Compound; Space group; System; Method; Bulk modulus [GPa]; measured
PbGe; F-43m; -; DFT-PBEsol; 42; -
hexagonal diamond Sn; P63/mmc; -; PET-OMat-S (machine-learned potential); 37; Sn (I41/amd): bulk modulus 53 GPa
wurtzite BP; P63mc; -; WC; 171; BP (F-43m): bulk modulus 172 GPa
orthorhombic CdPb3Te4; Imma; -; GFN1-xTB (tight binding); 78; -
trigonal Al3As2Sb; P3m1; -; DFT-PBE; 59; -
Ta3Ni4; R-3; -; EAM (force field); 197; -
cubic ordered InAs0.25Sb0.75; P-43m; -; PET-OMat-S (machine-learned potential); 37; -
rhombohedral Ga7N6As; R3m; -; PET-OMAD-S (machine-learned potential); 147; -
CdTe; -; -; DFT-PBE; 36; bulk modulus 42.9 GPa
RhCo2; C2/m; -; MACE-MPA-0 (machine-learned potential); 212; -
monoclinic ordered MgS0.8Se0.2; Cm; -; PET-OMat-S (machine-learned potential); 52; -
orthorhombic TiSiO4; Pmn21; -; MACE-MPA-0 (machine-learned potential); 237; -
rhombohedral Cu2AgCo; R3m; -; SevenNet-l3i5 (machine-learned potential); 138; -
rock-salt NbC; -; -; DFT-PBE; 302; bulk modulus 296 GPa
B2 YMg; Pm-3m; -; DFT (LDA); 47; bulk modulus 42 GPa (Voigt average from measured stiffnesses)
tetragonal GaIn2Sb3; I-4m2; -; DFT-PBEsol; 45; -
tetragonal HgGeSeTe; P4/mmm; -; PET-OMat-S (machine-learned potential); 53; -
cubic GaCo2Mn; Fm-3m; at the lattice parameters of MnCo2Sb; PET-OMat-S (machine-learned potential); 72; -
trigonal LiSbS2; P-3m1; -; DFT-PBE; 42; -
tetragonal AlIn2N3; I-4m2; -; DFT (LDA); 157; -
monoclinic Nb2YLaO8; C2; -; MACE-MPA-0 (machine-learned potential); 121; -
hcp Ag; P63/mmc; -; DFT-PBEsol; 117; Ag (Fm-3m): bulk modulus 103.6 GPa
hexagonal Pb2Mo; P6222; -; DFT-r2SCAN; 99; -
tetragonal Ga3As2Sb; I-4m2; -; DFT-r2SCAN; 65; -
RbLaGe2O6; P4/mmm; -; MACE-MPA-0 (machine-learned potential); 161; -
hexagonal Rh3PrC2; P6/mmm; -; PET-OMat-S (machine-learned potential); 212; -
trigonal GaCaLiAs2; P3m1; -; DFT-PBEsol; 51; -
rhombohedral TlLuPI; R3m; -; PBE+D3(BJ); 25; -
trigonal ordered Mg0.25Zn0.75S; P3m1; -; PET-MAD-S 1.6+D3(BJ) (machine-learned potential); 73; -
monoclinic Ni7Pd; P2/m; -; MACE-MPA-0 (machine-learned potential); 208; -
trigonal CdMgSeTe; P3m1; -; PET-MAD-S 1.6 (machine-learned potential); 40; -
RuPb2TaO6; Fm-3m; -; PET-OMat-S (machine-learned potential); 177; -